Calculated properties

Crystal	Space group	Theory	Remark	Result	experiment
rutile-type zirconium oxide	-	PET-OMAD-S (machine-learned potential)	-	volume 12.7 Å³ per atom	ZrO2 (P21/c): volume 11.73 Å³/atom (298 K, diffraction)
InGaAsP	I212121	PET-OMAD-S (machine-learned potential)	-	volume 23.9 Å³ per atom	-
rhombohedral CsNa₂P	R-3m, rhombohedral	PET-MAD-S 1.6 (machine-learned potential)	-	volume 32.2 Å³ per atom	-
trigonal Mg₂Zn₄S₅Te	P3, trigonal	DFT (PBEsol)	-	bulk modulus 65 GPa	-
trigonal VHfTaC₃	P-3m1, trigonal	DFT (PBEsol)	without LO-TO splitting	top optical phonon 715 cm⁻¹	-
rhombohedral BaCuInSn	R3m, rhombohedral	r2SCAN meta-GGA	-	resistivity times mean free path, ρλ (in the basal plane) 23.38 10⁻¹⁶ Ω m²; resistivity times mean free path, ρλ (along c) 67.48 10⁻¹⁶ Ω m²	-
monoclinic Mg₂SnHg₃Se₃Te₃	Cm, monoclinic	TASK	-	mean electron mass 0.13 electron masses	-
orthorhombic Pb₃ZnSn₂Te₆	Amm2, orthorhombic	PET-OMAD-S (machine-learned potential)	-	energy of formation -0.28 eV per atom	-